First-principles data

Within r²SCAN+rVV10, CaAu2O4 in I41/a is found to have a ΔH_f of -1.28 eV atom⁻¹.
Within r²SCAN, ordered Hf0.5Zr0.5Ge in P21/c is found to have a ΔH_f of -0.79 eV atom⁻¹.
Within r²SCAN, SrZrGe2O7 in C2 is found to have a ΔH_f of -2.66 eV atom⁻¹.
Within r²SCAN+rVV10, Cs2LiTbCl6 in Fm-3m is found to have a ΔH_f of -2.54 eV atom⁻¹.
Ti2CoGa8 in P4/mmm was studied in r²SCAN, where its ΔH_f equals -0.33 eV atom⁻¹.
ScTcRuSb in F-43m was studied in r²SCAN, where its ΔH_f equals -0.42 eV atom⁻¹.
Within r²SCAN+rVV10, CsSiN2H in Pca21 is found to have a ΔH_f of -0.81 eV atom⁻¹.
Within r²SCAN, rhombohedral potassium iodate in R3m is found to have a ΔH_f of -1.02 eV atom⁻¹. As measured, KIO3 (P1) has a formation enthalpy of -508.2 kJ/mol (298 K).
Ca2SnSe4 in Fd-3m was studied in r²SCAN, where its ΔH_f equals -1.40 eV atom⁻¹.
Pt3CuB in P3m1 was studied in r²SCAN, where its ΔH_f equals -0.14 eV atom⁻¹.
Mn5Si3-type Zr5Si3 was studied in r²SCAN, where its ΔH_f equals -0.87 eV atom⁻¹. Measurements on it find a formation enthalpy of -614.2 kJ/mol, or -0.7957 eV/atom (hexagonal).
TlSi2P3 in P-4m2 was studied in r²SCAN+rVV10, where its ΔH_f equals -0.05 eV atom⁻¹.
Within r²SCAN+rVV10, LaPdBi in Pmmn is found to have a ΔH_f of -1.03 eV atom⁻¹.
Rb2NaNO4 in P21/m was studied in r²SCAN, where its ΔH_f equals -1.13 eV atom⁻¹.
Tm3Cu4Sn4 in C2/m was studied in r²SCAN, where its ΔH_f equals -0.53 eV atom⁻¹.
Within r²SCAN, Mg2Rh in I4/mmm is found to have a ΔH_f of -0.43 eV atom⁻¹.
Li2LaGaS4 in I-42m was studied in HSE, where its ΔH_f equals -1.59 eV atom⁻¹.
Pt7Si3 in Im-3m was studied in r²SCAN, where its ΔH_f equals -0.42 eV atom⁻¹.
Mg2Mo3O8 in R3m was studied in r²SCAN, where its ΔH_f equals -2.34 eV atom⁻¹.
Within r²SCAN, CsGdO2 in P63/mmc is found to have a ΔH_f of -2.81 eV atom⁻¹.
Within r²SCAN, LaRu2Al2B in P4/mmm is found to have a ΔH_f of -0.69 eV atom⁻¹.
CoTaTe2 in P3m1 was studied in r²SCAN, where its ΔH_f equals -0.40 eV atom⁻¹.
Within LDA, hafnium silicate (HfSiO4) in I41/amd is found to have a ΔH_f of -3.55 eV atom⁻¹. Experimentally, HfSiO4 (I41/amd) has a formation enthalpy of -2050 kJ/mol, or -3.542 eV/atom (powder, 298 K, drop solution calorimetry).
Ho2RuPt in P4/mmm was studied in r²SCAN, where its ΔH_f equals -0.91 eV atom⁻¹.
Within r²SCAN, Y2ThCu4 in Immm is found to have a ΔH_f of -0.20 eV atom⁻¹.
Within r²SCAN, Lu2O2(SO4) in C2/c is found to have a ΔH_f of -2.89 eV atom⁻¹.
scheelite-type KTcO4 in I41/a was studied in r²SCAN, where its ΔH_f equals -1.85 eV atom⁻¹. Experimentally, it has a formation enthalpy of -1035.1 kJ/mol, or -1.788 eV/atom (298 K).
Within r²SCAN, Nb4ZnGe3 in I4/mcm is found to have a ΔH_f of -0.40 eV atom⁻¹.
BaNiN in P42/mmc was studied in r²SCAN+rVV10, where its ΔH_f equals -0.56 eV atom⁻¹.
Cs2TiI6 in Fm-3m was studied in r²SCAN+rVV10, where its ΔH_f equals -1.33 eV atom⁻¹.
KLaPtO4 in P-421m was studied in r²SCAN, where its ΔH_f equals -1.92 eV atom⁻¹.
Cd(OH)2 in P-3m1 was studied in r²SCAN+rVV10, where its ΔH_f equals -1.19 eV atom⁻¹. In the lab, Cd(OH)2 (P-3m1) shows a formation enthalpy of -561.1 kJ/mol, or -1.163 eV per atom (at 298 K).